Computed values

Q: What does r2SCAN give for orthorhombic Na<sub>2</sub>ZnSiS<sub>2</sub>Se<sub>2</sub> in Fmm2?
A: The CBM effective mass is 0.25 m_e.

Q: What does SevenNet-l3i5 (machine-learned potential) give for orthorhombic Ti<sub>6</sub>Nb<sub>2</sub>VZn<sub>3</sub> in Cmmm?
A: The B<sub>0</sub> is 114 GPa.

Task: estimate the r2SCAN result for In2Ga2AlAs5 in I-4m2 (on the lattice of In2Ga2AlSb5) (remark: without LO-TO splitting).
Answer: ω<sub>max</sub>(Γ) 289 cm⁻¹

Q: What does r²SCAN+D3(BJ)-ATM give for LiCl in P63/mmc?
A: The orientationally averaged electronic relative permittivity ε<sub>r</sub>,∞ is 2.505, the n<sub>∞</sub> (orientational average) is 1.583 and the birefringence n<sub>∥</sub> − n<sub>⊥</sub> relative to the optic axis is 0.051.
In experiments on LiCl (Fm-3m), the electronic permittivity is 2.78 and the refractive index is 1.662 (at 589 nm, 298 K).

Task: estimate the PET-MAD-S 1.6 (machine-learned potential) result for tetragonal MgInAlTe<sub>4</sub> in I-4 (remark: without LO-TO splitting).
Answer: ω<sub>max</sub>(Γ) 312 cm⁻¹

Task: estimate the SevenNet-0 (machine-learned potential) result for orthorhombic Sr<sub>2</sub>ZnCdC<sub>4</sub>N<sub>8</sub> in Amm2.
Answer: E<sub>form</sub> -0.49 eV per atom

Task: estimate the r2SCAN result for tetragonal Fe<sub>3</sub>N<sub>2</sub> in I4/mmm (+1.5% [100] uniaxial strain) (remark: not the ground state; doubtful: the cells may be in different spin or electronic states, so their differences needn't come from the stated change).
Answer: density of electronic states g(E) within roughly 0.4 eV on either side of the Fermi level 0.712 states/eV per atom, highest zone-center phonon frequency of the computed cell 634.7 cm⁻¹, largest single-site spin moment (m<sub>max</sub>) 3.034 μB, E(ε) − E(0) -6.327 meV per atom and σ (uniaxial, tension positive) 3.922 GPa

Task: estimate the M06-2X result for monoclinic Au<sub>2</sub>InAlS<sub>2</sub>Se<sub>2</sub> in C2.
Answer: computed VBM–CBM gap 4.91 eV

Q: What does vdW-DF2 give for trigonal Ba<sub>2</sub>SrAs<sub>2</sub> in P-3m1?
A: The harmonic mean of the directional hole effective masses is 0.358 m_e.

Task: estimate the HSE06 result for tetragonal Cs<sub>2</sub>CuAuBr<sub>6</sub> in I4/mmm.
Answer: E<sub>form</sub> -1.08 eV per atom

Q: What does PET-MAD-S 1.6+D3(BJ) (machine-learned potential) give for orthorhombic GaAl<sub>2</sub>N<sub>3</sub> in Imm2 ((001) plane strained biaxially by +1%)?
A: The E(ε) − E(0) is 1.893 meV per atom and the mean in-plane stress σ<sub>∥</sub> (positive = tensile) is 2.800 GPa.

Task: estimate the MACE-MPA-0 (machine-learned potential) result for monoclinic Cr<sub>6</sub>AlGa<sub>2</sub>C<sub>3</sub> in C2/m.
Answer: V/N 11.1 Å3/atom